DFT results

Within MACE-MPA-0 (machine-learned potential), intermetallic Zr$_2$Li$_3$Ga (space group Fmmm) (remark: without LO-TO splitting) is found to have a highest Γ-point phonon frequency of 384 1/cm.
C$_{16}$H$_8$N$_2$ (space group P$\bar{1}$) (2 GPa) was studied in rVV10 (remark: without LO-TO splitting), where its highest Γ-point phonon frequency equals 3147 1/cm.
Within DFT (PBEsol), Cs3RhClF5 (space group Cm) (remark: without LO-TO splitting) is found to have a highest Γ-point phonon frequency of 495 1/cm.
Within SevenNet-0 (machine-learned potential), the lithium barium tantalum oxide LiBa$_4$Ta$_3$O$_{12}$ (space group Im$\bar{3}$m) (remark: without LO-TO splitting) is found to have a highest Γ-point phonon frequency of 765 1/cm.
the lutetium iron silicide LuFeSi (space group Pnma) was studied in DFT (PBEsol) (remark: without LO-TO splitting), where its highest Γ-point phonon frequency equals 365 1/cm.
Within SevenNet-l3i5 (machine-learned potential), intermetallic Y$_3$AuZn$_2$Al$_3$ (space group P$\bar{6}$2m) (remark: without LO-TO splitting) is found to have a highest Γ-point phonon frequency of 245 1/cm.
Within r2SCAN meta-GGA, the iron cobalt boride Fe$_2$CoB$_2$ (space group P4/mbm) (remark: doubtful; without LO-TO splitting) is found to have a highest Γ-point phonon frequency of 744 1/cm.
Within MACE-MPA-0 (machine-learned potential), the cadmium mercury zinc telluride CdHg$_2$ZnTe$_4$ (space group R3m) (remark: without LO-TO splitting) is found to have a highest Γ-point phonon frequency of 162 1/cm.
Within r2SCAN meta-GGA, the cadmium chromium vanadium oxide CdCr$_2$VO$_6$ (space group R3) (remark: without LO-TO splitting) is found to have a highest Γ-point phonon frequency of 644 1/cm.
InGa$_3$As$_2$Bi$_2$ (space group Pmm2) was studied in PET-OMat-S (machine-learned potential) (remark: without LO-TO splitting), where its highest Γ-point phonon frequency equals 206 1/cm.
Within DFT-LDA, NiNb (space group Pm-3m) (remark: without LO-TO splitting) is found to have a highest Γ-point phonon frequency of 130 1/cm.
α-tantalum hemicarbide was studied in rev-vdW-DF2 (remark: without LO-TO splitting), where its highest Γ-point phonon frequency equals 653 1/cm.
Sn2CoNi9 (space group P4/mmm) was studied in MACE-MPA-0 (machine-learned potential) (remark: without LO-TO splitting), where its highest Γ-point phonon frequency equals 251 1/cm.
PtCuAsO (space group P4/nmm) was studied in PET-OMAD-S (machine-learned potential) (remark: without LO-TO splitting), where its highest Γ-point phonon frequency equals 508 1/cm.
C18H8N4O2 (space group P21/c) (at 1 GPa) was studied in r2SCAN+D3(BJ) (remark: without LO-TO splitting), where its highest Γ-point phonon frequency equals 3226 1/cm.
Pd$_8$SbP$_2$ (space group C2/m) was studied in DFT (PBEsol) (remark: without LO-TO splitting), where its highest Γ-point phonon frequency equals 363 1/cm.
intermetallic NbRuCoAl (space group F$\bar{4}$3m) was studied in PET-OMat-S (machine-learned potential) (remark: without LO-TO splitting), where its highest Γ-point phonon frequency equals 297 1/cm.
Within PET-OMat-S (machine-learned potential), Zn$_4$STe$_3$ (space group P3m1) (remark: without LO-TO splitting) is found to have a highest Γ-point phonon frequency of 284 1/cm.
Within HSEsol+SOC, the lead magnesium oxide Pb$_3$MgO (space group Pm$\bar{3}$m) (remark: without LO-TO splitting) is found to have a highest Γ-point phonon frequency of 106 1/cm.
Within SevenNet-0 (machine-learned potential), Li$_2$PbF$_6$ (lithium hexafluoroplumbate) (space group P$\bar{3}$1m) (remark: without LO-TO splitting) is found to have a highest Γ-point phonon frequency of 446 1/cm.
C$_2$N$_2$O$_6$S$_2$ (space group C2/c) was studied in HSE06+D3(BJ) (remark: without LO-TO splitting), where its highest Γ-point phonon frequency equals 1783 1/cm.
Within PET-MAD-S 1.6 (machine-learned potential), Cd$_2$Pb$_2$Se$_3$Te (space group P3m1) (remark: without LO-TO splitting) is found to have a highest Γ-point phonon frequency of 176 1/cm.
Within DFT-LDA, the calcium zinc oxide Ca$_3$ZnO (space group Pm$\bar{3}$m) (remark: without LO-TO splitting) is found to have a highest Γ-point phonon frequency of 296 1/cm.
the nickel silver arsenide NiAgAs (space group F$\bar{4}$3m) was studied in DFT (PBEsol) (remark: without LO-TO splitting), where its highest Γ-point phonon frequency equals 231 1/cm.
Mg6CuGa2 (space group P-62m) was studied in DFT (PBEsol) (remark: without LO-TO splitting), where its highest Γ-point phonon frequency equals 261 1/cm.
rocksalt nickel oxide ((001) biaxial strain, ε = +1.6%) was studied in SevenNet-0 (machine-learned potential) (remark: not the ground state; without LO-TO splitting), where its highest Γ-point phonon frequency equals 261 1/cm. Experimentally, NiO (Fm-3m) has a highest zone-centre phonon of 399 cm⁻¹ (at room temperature, by infrared reflectivity, on a single crystal).
Within PET-OMat-S+D3(BJ) (machine-learned potential), As$_4$S$_2$TeSeCl$_4$ (space group Cm) (remark: doubtful: it relaxed to a cell whose proportions differ from the given one's by over 8%; without LO-TO splitting) is found to have a highest Γ-point phonon frequency of 330 1/cm.
Within MACE-MPA-0 (machine-learned potential), intermetallic V$_5$RhCd$_2$ (space group P$\bar{4}$m2) (remark: without LO-TO splitting) is found to have a highest Γ-point phonon frequency of 215 1/cm.
SrLaZn2Si2 (space group Pmma) was studied in SevenNet-l3i5 (machine-learned potential) (remark: without LO-TO splitting), where its highest Γ-point phonon frequency equals 280 1/cm.
Ag$_2$HgGeSe$_3$Te (space group Cm) was studied in PET-OMat-S (machine-learned potential) (remark: without LO-TO splitting), where its highest Γ-point phonon frequency equals 239 1/cm.
Within DFT (PBEsol), the scandium aluminum bromide ScAlBr$_6$ (space group Fm$\bar{3}$m) (remark: without LO-TO splitting) is found to have a highest Γ-point phonon frequency of 286 1/cm.
Li2SiSe3 (space group Cc) was studied in PET-OMat-S+D3(BJ) (machine-learned potential) (remark: without LO-TO splitting), where its highest Γ-point phonon frequency equals 472 1/cm.